Simulation summary

| Formula | Symmetry | System | Method | Remark | Result | measured |
|---|---|---|---|---|---|---|
| RbScO2 | P6_3/mmc, #194 | -2% uniaxial deformation along [1-100] | HSE06 | - | lowest optical phonon at the zone centre (negative if imaginary) 67.85 cm⁻¹ | - |
| Sr3Sc2Cu2O5S2 | I4/mmm, #139 | using the Sr3Sc2Cu2O5Se2 cell parameters | PBEsol | - | calculated smallest direct gap 1.532 eV | unstrained Sr3Sc2Cu2O5S2 (I4/mmm): optical gap 3.1 eV (at an unstated temperature) |
| Sr3Co2O6 | I4/mmm, #139 | - | r2SCAN | doubtful: the run may have ended in a false, metastable or unconverged electronic or spin state | lowest optical phonon at the zone centre (negative if imaginary) -619.5 cm⁻¹ | - |
| Sn3Se4 | C2/m | - | HSE06 | - | calculated band gap 0.00 eV | - |
| FeCoSi2 | P4/mmm | - | HSE06 | - | volume 10.3 Å³ per atom | - |
| SrMg2ZnGa | I4mm, #107 | - | LDA | doubtful: it includes the strain energy of another functional's geometry | formation energy -0.25 eV per atom | - |
| Ba3Eu3Ca2Mg4 | I4/mmm, #139 | - | MACE-MPA-0 (machine-learned potential) | not the ground state | formation energy -0.02 eV per atom | - |
| PdRh2Al3 | P-3m1 | - | TM | - | volume 13.5 Å³ per atom | - |
| Pt2Pd3 | I4/mmm | +1% biaxial strain in the (110) plane | EAM (force field) | without LO-TO splitting | highest zone-center phonon 192 cm⁻¹ | - |
| LaNi2As2 | Fmmm, #69 | - | PBEsol | - | volume 16.7 Å³ per atom | - |
| MgLa2Y | P4mm | +1.6% biaxial strain in the (001) plane, other dimensions held | MACE-MPA-0 (machine-learned potential) | - | lowest optical phonon at the zone centre (negative if imaginary) 59.15 cm⁻¹ | - |
| Ti2VC3 | P-3m1 | - | PET-OMAD-S (machine-learned potential) | - | formation energy -0.82 eV per atom | - |
| Sn3S5Se | Cm, #8 | - | r2SCAN+rVV10 | doubtful | electron effective mass 0.41 electron masses | - |
| Mg2BiN | R-3m, #166 | - | HSE12+SOC | - | density of states within about 0.2 eV of the Fermi level 0.096 states/eV per atom | - |
| CH4 | C2/c | at 8 GPa | PBEsol+D3(BJ) | - | volume 5.3 Å³ per atom | - |
| MnCrAlB2 | C2/m, #12 | - | PBEsol | - | density of states within about 0.4 eV of the Fermi level 0.472 states/eV per atom; shear modulus (Hill average) 181.6 GPa; Young's modulus (Hill average) 437.7 GPa; highest zone-centre vibration of the computed cell 919.9 cm⁻¹; energy of mixing from Mn2AlB2 and Cr2AlB2 in the Cmmm structure -8.949 meV/atom; Poisson's ratio (Hill average) 0.205 | - |